Calculated properties

compound; symmetry; system; functional; remark; result; lab value
monoclinic Sb6STe8; Cm; neutral missing Te atom (v_Te) (site 5 of 5), 30 atoms/cell; B3LYP; -; "theoretical width of the largest electronic gap close to EF 1.215 eV; theoretical HOMO-LUMO gap 1.215 eV"; -
monoclinic Ga7AlN5P3; Pm; neutral interstitial N (N_i), 32 atoms/cell; B3LYP; -; "theoretical width of the largest electronic gap close to EF 0.926 eV; theoretical HOMO-LUMO gap 0.926 eV; net spin magnetic moment per cell 1 μB; largest atomic spin magnetic moment 0.346 μB"; -
trigonal Mg2ZnO3; P-3m1; neutral missing Zn atom (v_Zn), 24 atoms/cell; r²SCAN0; -; "theoretical width of the largest electronic gap close to EF 4.957 eV; theoretical HOMO-LUMO gap 0.000 eV; net spin magnetic moment per cell 2 μB; largest atomic spin magnetic moment 0.260 μB"; -
rhombohedral Sr2TlSbO6; R-3; Pb on the Tl site (Pb_Tl), on 1 of 4 sublattice sites; HSE; -; "theoretical width of the largest electronic gap close to EF 1.853 eV; theoretical HOMO-LUMO gap 0.000 eV"; -
ScBi2SbTe6; Pm; Se substituting for Te (site 1 of 6), 1 in 24; DD-RSH-CAM; -; "theoretical width of the largest electronic gap close to EF 0.921 eV; theoretical HOMO-LUMO gap 0.921 eV"; -
monoclinic Cs2LaBiSe4; P2/m; Ge on the Bi site (Ge_Bi), on 1 of 4 sublattice sites; HSE; -; "theoretical width of the largest electronic gap close to EF 1.401 eV; theoretical HOMO-LUMO gap 0.470 eV; net spin magnetic moment per cell 1 μB; largest atomic spin magnetic moment 0.151 μB"; -
stannite-type Cu2CdSiTe4; -; Pd on the Cd site (Pd_Cd), on 1 of 4 sublattice sites; GGA-PBEsol; -; "theoretical width of the largest electronic gap close to EF 0.311 eV; theoretical HOMO-LUMO gap 0.000 eV"; -
LaTlSe2; R-3m; -; GGA-PBEsol; -; "theoretical width of the largest electronic gap close to EF 1.436 eV; theoretical HOMO-LUMO gap 1.436 eV"; -
wurtzstannite Cu2ZnGeS4; -; -; BLYP; -; "theoretical width of the largest electronic gap close to EF 0.720 eV; theoretical HOMO-LUMO gap 0.720 eV"; band gap 2.2 eV (orthorhombic)
monoclinic WMo3Se2Te6; Cm; neutral W on the Mo site (W_Mo) (site 2 of 3), 24 atoms/cell; CAM-B3LYP+SOC; doubtful: the k-mesh, or the interpolation on it, may be too coarse; "theoretical width of the largest electronic gap close to EF 2.195 eV; theoretical HOMO-LUMO gap 2.195 eV"; -
rhombohedral KZn2BO3Br2; R32; As on the O site (As_O), on 1 of 12 sublattice sites; HSE; -; "theoretical width of the largest electronic gap close to EF 1.873 eV; theoretical HOMO-LUMO gap 1.824 eV; net spin magnetic moment per cell 1 μB; largest atomic spin magnetic moment 0.252 μB"; undoped KZn2BO3Br2 (R32): optical gap 5.93 eV (UV absorption)
ZnS; P3m1; Ge substituting for Zn (site 2 of 8), 4.17% Ge; HSE; -; "theoretical width of the largest electronic gap close to EF 2.084 eV; theoretical HOMO-LUMO gap 2.084 eV"; undoped ZnS (zinc blende, F-43m): band gap 3.7 eV
tetragonal Sr4GeS5; I4; neutral missing S atom (v_S) (6-fold site), 40 atoms/cell; GGA-PBEsol; -; "theoretical width of the largest electronic gap close to EF 1.490 eV; theoretical HOMO-LUMO gap 0.714 eV"; -
InGa4Al3N8; P3m1; -; PBE0; -; "theoretical width of the largest electronic gap close to EF 3.033 eV; theoretical HOMO-LUMO gap 3.033 eV"; -
orthorhombic NiCN2; Cmcm; neutral C on the N site (C_N), 32 atoms/cell; HSE; -; "theoretical width of the largest electronic gap close to EF 1.744 eV; theoretical HOMO-LUMO gap 0.000 eV; largest atomic spin magnetic moment 1.566 μB"; -
wolframite-type ScNbO4; P2/c; Ca on the Sc site (Ca_Sc), on 1 of 4 sublattice sites; DD-RSH-CAM; -; "theoretical width of the largest electronic gap close to EF 4.195 eV; theoretical HOMO-LUMO gap 1.499 eV; net spin magnetic moment per cell 1 μB; largest atomic spin magnetic moment 0.484 μB"; ScNbO4 (P2/c): optical gap 4.8 eV (from a fit with excitons, not a Tauc plot, at room temperature, by diffuse reflectance, on a powder)
monoclinic AlNbO4; -; Ga on the Al site (Ga_Al), dopant: Ga, 25%; HSE; -; "theoretical width of the largest electronic gap close to EF 5.215 eV; theoretical HOMO-LUMO gap 5.215 eV"; -
orthorhombic GaAl2As2Sb; Imm2; neutral missing Al atom (v_Al), 30 atoms/cell; LDA; -; "theoretical width of the largest electronic gap close to EF 0.972 eV; theoretical HOMO-LUMO gap 0.000 eV"; -
monoclinic AgTeO3; P21/m; Zn on the Ag site (Zn_Ag) (6-fold site), on 1 of 8 sublattice sites; HSE; -; "theoretical width of the largest electronic gap close to EF 2.035 eV; theoretical HOMO-LUMO gap 0.000 eV"; -
hexagonal Ca2Mg2CuP3; P63/mmc; -; PBEsol+D3; -; "theoretical width of the largest electronic gap close to EF 0.468 eV; theoretical HOMO-LUMO gap 0.468 eV"; -
monoclinic Sc3InGa2N6; Pm; P on the N site (P_N) (next to 3 Ga and 3 Sc), on 1 of 12 sublattice sites; PBE0; -; "theoretical width of the largest electronic gap close to EF 2.316 eV; theoretical HOMO-LUMO gap 2.316 eV"; -
monoclinic CaFeSbO5; C2/c; Ni on the Fe site (Ni_Fe), on 1 of 4 sublattice sites; HSE; -; "theoretical width of the largest electronic gap close to EF 3.054 eV; theoretical HOMO-LUMO gap 3.054 eV; net spin magnetic moment per cell 2 μB; largest atomic spin magnetic moment 3.965 μB"; -
triclinic Cd5Hg2Se7; P1; neutral missing Cd atom (v_Cd) (site 2 of 5), 28 atoms/cell; HSE; -; "theoretical width of the largest electronic gap close to EF 1.062 eV; theoretical HOMO-LUMO gap 0.000 eV"; -
Cs4RhO4; I4/m; F substituting for O, 1 in 16; HISS; not the ground state; "theoretical width of the largest electronic gap close to EF 2.417 eV; theoretical HOMO-LUMO gap 2.417 eV; net spin magnetic moment per cell 9 μB; largest atomic spin magnetic moment 1.645 μB"; -
cubic BaZrO3; Pm-3m; Cs on the Ba site (Cs_Ba), on 1 of 8 sublattice sites; optB88-vdW; -; "theoretical width of the largest electronic gap close to EF 3.173 eV; theoretical HOMO-LUMO gap 0.000 eV"; undoped BaZrO3 (cubic perovskite, Pm-3m): band gap 4.8 eV (powder, UV-visible spectroscopy)
ZnBF5; C2/c; Cd substituting for Zn, 1 in 4; revPBE0; -; "theoretical width of the largest electronic gap close to EF 8.308 eV; theoretical HOMO-LUMO gap 8.308 eV"; -
3R-InSe; -; Cr on the Se site (Cr_Se) (site 2 of 2), on 1 of 14 sublattice sites; HISS; -; "theoretical width of the largest electronic gap close to EF 0.660 eV; theoretical HOMO-LUMO gap 0.000 eV; net spin magnetic moment per cell 4 μB; largest atomic spin magnetic moment 4.300 μB"; undoped InSe (γ, R3m): band gap 1.25 eV (single crystal, 298 K, PL peak energy, exfoliated multilayer flake about 20 nm thick, photoluminescence)
triclinic HfZr3S4Se4; P1; P on the S site (P_S) (site 2 of 4), on 1 of 8 sublattice sites; HSE06+D3(BJ); -; "theoretical width of the largest electronic gap close to EF 0.481 eV; theoretical HOMO-LUMO gap 0.000 eV"; -
In7FeP8; Fmm2; close pair; HSE; -; "theoretical width of the largest electronic gap close to EF 0.827 eV; theoretical HOMO-LUMO gap 0.827 eV"; -
CdHgSSe; Pm; Mg substituting for Cd (site 1 of 2), 1 in 8; GW (G0W0 from r²SCAN); doubtful: the k-mesh, or the interpolation on it, may be too coarse; "theoretical width of the largest electronic gap close to EF 0.494 eV; theoretical HOMO-LUMO gap 0.494 eV"; -
rhombohedral Mg3Zn4Se7; R3m; neutral missing Se atom (v_Se) (site 4 of 7), 42 atoms/cell; HISS; -; "theoretical width of the largest electronic gap close to EF 2.585 eV; theoretical HOMO-LUMO gap 2.585 eV"; -
cubic YIrZn4; F-43m; neutral missing Zn atom (v_Zn), 24 atoms/cell; HLE16; -; "theoretical width of the largest electronic gap close to EF 0.431 eV; theoretical HOMO-LUMO gap 0.000 eV"; -